1. trigonal TaW3S4Se4 (P3m1, No. 156): PBE (remark: doubtful: it includes the strain energy of another functional's geometry) E_form -0.74 eV/atom
2. MoO3-II (P21/m): LDA computed minimum vertical band gap 2.208 eV [observed: MoO3 (orthorhombic alpha-MoO3, Pnma): smallest direct gap 3.2 eV (nanostructure, diffuse reflectance spectroscopy)]
3. Cd3Te3O10 (P21): r2SCAN+D4 (remark: doubtful: it includes the strain energy of another functional's geometry) E_form -1.27 eV/atom
4. hexagonal ScN (P6_3mc, No. 186), with the lattice vectors of InN: PET-MAD-S 1.6 (machine-learned potential) bulk modulus B_0 98 GPa [observed: ScN (Fm-3m): bulk modulus 221 GPa (powder, synchrotron XRD in a diamond anvil cell to 53.9 GPa)]
5. β-Li3PO4, +0.8% axial strain in the [001] direction: PBE distance from lithium to the furthest atom in its first coordination sphere 2.035 Å, mean transverse strain ε_trans -0.162 %
6. trigonal Mg3ZrSn2O9 (P-3m1, No. 164): SevenNet-l3i5 (machine-learned potential) E_form -1.90 eV/atom
7. trigonal NbW2ZrSe8 (P3m1, No. 156): PBE+D3(BJ) electronic DOS in a window of about ±0.4 eV centered on the Fermi energy 0.343 states/eV per atom
8. tetragonal ScAu2 (I4/mmm, No. 139): PBEsol (remark: without LO-TO splitting) top zone-centre optical mode 219 cm-1
9. YHfC4 (Pmmm): revPBE electronic DOS in a window of about ±0.2 eV centered on the Fermi energy 0.203 states/eV per atom
10. orthorhombic Si2GeSn (Pmm2, No. 25), under biaxial strain of +3% in the (001) plane, other dimensions fixed: GFN1-xTB (tight binding) (remark: without LO-TO splitting) top zone-centre optical mode 398 cm-1
11. cubic MgVGa2 (P-43m, No. 215): PBE largest atomic spin magnetic moment 2.480 Bohr magnetons
12. CaSrZr2O6 (Amm2): rigid-ion Morse (force field) lowest ω_opt(Γ) (< 0 if imaginary) -69.98 cm-1